| Formula | Symmetry | System | expt. | Theory | Remark | Result |
|---|---|---|---|---|---|---|
| B2NP | #156 | under uniaxial strain of +1% in the [1-100] direction | - | BLYP | - | calculated E_g^dir 1.088 eV |
| TaSi2CGe2 | #156 | - | - | TPSS | doubtful: it includes the strain energy of another functional's geometry | E_f 0.32 eV per atom |
| SbTe4 | #124 | constrained to the NbTe4 lattice | - | vdW-DF-cx | doubtful | density of states within about 0.2 eV of the Fermi energy 0.765 states/eV per atom |
| Al3PAsSb | #8 | - | - | PET-OMat-S (machine-learned potential) | - | compression modulus 63 GPa |
| Cs2SnBr3I3 | R3m | -2% biaxial strain in the (11-20) plane | - | r²SCAN | - | mean atomic volume 41.0 Å³/atom |
| Ge3N4 | P31c | - | - | PET-OMat-S+D3(BJ) (machine-learned potential) | - | mean atomic volume 12.5 Å³/atom |
| CrFePtNi | Pmm2 | - | - | MACE-MPA-0 (machine-learned potential) | - | modulus of rigidity (Hill average) 86.95 GPa; Hill-averaged Young's modulus 222.6 GPa; polycrystalline Poisson's ratio ν (Hill average) 0.280; longitudinal wave velocity of the polycrystalline aggregate 4.938 km/s; isotropic aggregate V_S 2.729 km/s; Debye temperature from elastic constants 386.4 K |
| lead zirconate titanate 50/50 | #123 | constrained to the Ba2ZrTiO6 lattice | - | PBE0 | - | calculated E_g^dir 4.016 eV |
| PtCu5 | #65 | under uniaxial strain of +1% in the [001] direction | - | PET-OMAD-S (machine-learned potential) | - | ΔE vs. the undeformed cell 0.349 meV/atom; axial stress under uniaxial loading (tensile positive) 0.925 GPa |
| GeC7 | #187 | constrained to the SiC7 lattice | - | PBE+D3(BJ) | - | calculated electronic band gap 0.00 eV |
| SiSn | Imm2 | - | - | GFN1-xTB (tight binding) | without LO-TO splitting | highest Γ-point phonon frequency 464 cm-1 |
| PbWSe4 | #88 | - | - | PBEsol | - | elastic tensor component C33 35.21 GPa; elastic tensor component C44 6.26 GPa; polycrystalline Poisson's ratio ν (Hill average) 0.390; longitudinal wave velocity of the polycrystalline aggregate 2.598 km/s; isotropic aggregate V_S 1.102 km/s; Debye temperature from elastic constants 122.4 K |
| lithium zinc thiophosphate | #82 | at 0.5 GPa | LiZnPS4 (I-4) at ambient pressure: band gap 3.38 eV (powder, optical gap) | PBE | - | calculated electronic band gap 2.66 eV |
| alpha-germanium(II) telluride | #160 | - | hole mass 0.3 m_e (2e+20 carriers per cm³, density-of-states) | PBE | - | hole effective mass (harmonic mean over directions) 0.222 m0 |
| LaMnAsBi | #139 | - | - | PET-OMat-S (machine-learned potential) | - | E_f -0.62 eV per atom |
| wurtzite cadmium(II) telluride | #186 | at 1 GPa | CdTe (F-43m) at ambient pressure: volume 34.01 Å³/atom (diffraction) | PET-OMat-S+D3(BJ) (machine-learned potential) | - | mean atomic volume 33.9 Å³/atom |
| 2H-stannic sulfide | #164 | (0001) in-plane biaxial strain of -1.6% | unstrained SnS2 (P-3m1): band gap 2.34 eV (indirect absorption edge at 5-300 K) | r2SCAN+D3(BJ) | - | calculated electronic band gap 1.83 eV |
| Au2BiScO4 | P-3m1 | on the lattice of Au2BiGaO4 | - | mBJ | - | hole effective mass (harmonic mean over directions) 0.520 m0 |
| Au4CuIn2Sn | #25 | at 8 GPa | - | PBEsol | - | calculated electronic band gap 0.00 eV |
| ordered Sn0.5Ge0.5O2 | #65 | (001) in-plane biaxial strain of -0.5% | - | PBEsol | - | lowest optical phonon frequency at Γ (imaginary shown as negative) 112.8 cm-1 |
| Ca2TeO5 | #15 | constrained to the Pb2TeO5 lattice | - | HSE06@PBE | - | calculated E_g^dir 3.829 eV |
| CaZn2Sb2 | P-3m1 | at 0.5 GPa | CaZn2Sb2 (P-3m1) at ambient pressure: volume 25.50 Å³/atom (diffraction) | r²SCAN | - | mean atomic volume 25.3 Å³/atom |
| Hf2WTiO8 | C2/m | +1.6% biaxial strain in the (010) plane, other dimensions held | - | LDA | doubtful | density of states within about 0.4 eV of the Fermi energy 0.539 states/eV per atom |
| ordered W0.25Mo0.75Te2 | #25 | - | - | rev-vdW-DF2 | doubtful | hole effective mass (harmonic mean over directions) 1.515 m0 |
| Zr2Co2In | #127 | - | - | PBE | - | mean atomic volume 17.1 Å³/atom |
| Al3Nb3N8 | P-6 | - | - | SevenNet-l3i5 (machine-learned potential) | - | E_f -0.94 eV per atom |
| antiperovskite Sr3SnO | - | -3% [110] uniaxial strain, lateral dimensions fixed | - | PBE | - | calculated electronic band gap 0.00 eV |
| Ga2AlSb3 | I-4m2 | -3% biaxial strain in the (001) plane, other dimensions held | - | MACE-MPA-0 (machine-learned potential) | without LO-TO splitting | highest Γ-point phonon frequency 315 cm-1 |
| BaCd | #221 | - | - | RPBE | - | E_f -0.34 eV per atom |
| lithium rhenate(VII) | #227 | - | - | RPBE | - | hole effective mass (harmonic mean over directions) 2.916 m0 |
| SrAu5 | #191 | under uniaxial strain of +1.5% in the [0001] direction | unstrained SrAu5 (P6/mmm): volume 21.10 Å³/atom (diffraction) | LDA | - | mean atomic volume 20.6 Å³/atom |
| Na2CuP | Cmcm | - | volume 20.05 Å³/atom (diffraction) | PBEsol | - | mean atomic volume 19.2 Å³/atom |